Task: estimate the HSE06 result for Fe6BN2 [No. 162] (under 15 GPa pressure).
Answer: net magnetic moment 1.8 μB/atom

Task: estimate the mTASK result for AlNiTlF6 [No. 149] (biaxial ε_∥ = +2.4%, (0001) plane).
Answer: largest spin moment on one atom 1.845 μB

Q: What does PET-OMat-S (machine-learned potential) give for Ru3Nb2Ti3 [No. 65]?
A: The volume is 16 Å³/atom.

Task: estimate the HSEsol result for Cd3Hg2ZnSe6 [P3m1] (on the lattice of Cd3Hg2ZnS6).
Answer: calculated band gap 0.9 eV

Task: estimate the r²SCAN result for ZrGeSi2O8 [No. 143].
Answer: mean electron effective mass 0.64 m_e

Q: What does LDA give for Hg2Cd5STe6 [No. 8] (biaxial ε_∥ = +1.2%, (001) plane) (remark: doubtful: the gap is so narrow that the bands may be crossed or inverted)?
A: The calculated band gap is 0.1 eV.

Q: What does PBEsol give for MnZnAsO [No. 129] (spiral order, spins rotating in 90° steps)?
A: The mean distance to the nearest neighbour is 2.249 Å.

Task: estimate the r²SCAN+SOC result for SnNa2MgSe4 [No. 82].
Answer: formation energy -1.1 eV/atom

Q: What does GFN1-xTB (tight binding) give for Ag7Cu [I4/mmm]?
A: The shear modulus (Hill average) is 22.38 GPa, the Young's modulus (Hill average) is 62.86 GPa, the elastic constant C11 is 128.7 GPa, the elastic constant C12 is 100.8 GPa, the elastic constant C13 is 99.34 GPa and the elastic constant C33 is 131.3 GPa.

Q: What does GW (G0W0 from PBE) give for ordered MgS0.5Se0.5 [No. 156]?
A: The calculated smallest direct gap is 4.467 eV.

Q: What does HSE06 give for Ni5Rh4Ru2 [No. 2]?
A: The volume is 12 Å³/atom.

Q: What does PBEsol give for YAsTe [Pnma] (+4.5% shear strain between [001] and [100]) (remark: doubtful)?
A: The refractive index at 589 nm is 2.966 and the extinction coefficient at 589 nm is 1.756.

Q: What does r²SCAN give for BaCaGeS4 [P21/m] (-2% uniaxial strain along [100])?
A: The volume is 25 Å³/atom.

Q: What does r²SCAN give for Ag4RuSc5 [No. 123]?
A: The density of states within about 0.2 eV of the Fermi level is 0.698 states/eV per atom, the shear modulus (Hill average) is 39.31 GPa, the Young's modulus (Hill average) is 104.1 GPa, the elastic constant C11 is 154.5 GPa, the elastic constant C12 is 68.81 GPa and the elastic constant C13 is 78.73 GPa.

Task: estimate the HSE06+D3(BJ) result for W2NbS2Se4 [No. 156].
Answer: density of states within about 0.2 eV of the Fermi level 0.257 states/eV per atom

Q: What does SevenNet-0 (machine-learned potential) give for Mg4RhPd2Ag [R-3m] (+1.5% biaxial strain in the (11-20) plane)?
A: The volume is 17 Å³/atom.

Task: estimate the r²SCAN+rVV10 result for ilmenite-type MgGeO3 [R-3] (+1% uniaxial strain along [0001], other dimensions held).
Answer: calculated band gap 4.8 eV
Experimentally, unstrained MgGeO3 (Pbca) has an optical gap of 5.68 eV (polycrystal, 295 K, diffuse reflectance).

Task: estimate the HSE12 result for C7H6ClNO4S [P-1] (-0.5% uniaxial strain along [001]) (remark: doubtful: the cell may not be fully relaxed).
Answer: calculated band gap 4.0 eV

Task: estimate the r²SCAN+D3(BJ) result for C14H10In2Cl4O4 [P-1].
Answer: lowest optical phonon at the zone centre (negative if imaginary) 53.61 cm⁻¹

Q: What does SG4 give for Ga4AuAgLa2 [No. 38]?
A: The calculated band gap is 0.0 eV.

Q: What does r²SCAN give for Al2Cu6CoRu3 [No. 8]?
A: The density of states within about 0.4 eV of the Fermi level is 0.531 states/eV per atom, the spin polarisation near the Fermi level is -10.72 % and the largest spin moment on one atom is 2.051 μB.

Q: What does GLLB-SC give for Sr2CN2H2 [No. 164]?
A: The calculated smallest direct gap is 6.574 eV.

Task: estimate the MS0 result for NbTiSb [No. 62].
Answer: density of states within about 0.4 eV of the Fermi level 0.524 states/eV per atom and energy relative to the I4mm structure -39.09 meV/atom

Q: What does r²SCAN give for BiInCs2Br6 [No. 225] (biaxial ε_∥ = +2%, (001) plane)?
A: The hole mass (harmonic mean over directions) is 0.106 m_e, the energy relative to the unstrained cell is 3.783 meV/atom and the mean in-plane stress, positive in tension is 0.744 GPa.